Compound  Space group  System  experimental value  Method  Cell volume per atom [Å^3/atom]
δ-AuSn  #194  (10-10) in-plane biaxial strain of +3%  unstrained AuSn (P63/mmc): volume = 22.35 Å³/atom (diffraction)  GGA-PBEsol  22.9
MoHfSe4  P2/m, monoclinic  -  -  PBE+D3(BJ)  21.2
Al<sub>2</sub>AsN  #123  -  -  LDA  13.3
SrCaTi<sub>2</sub>O<sub>6</sub>  #121  ε_[110] = +1%, uniaxial  -  rigid-ion Morse (force field)  11.8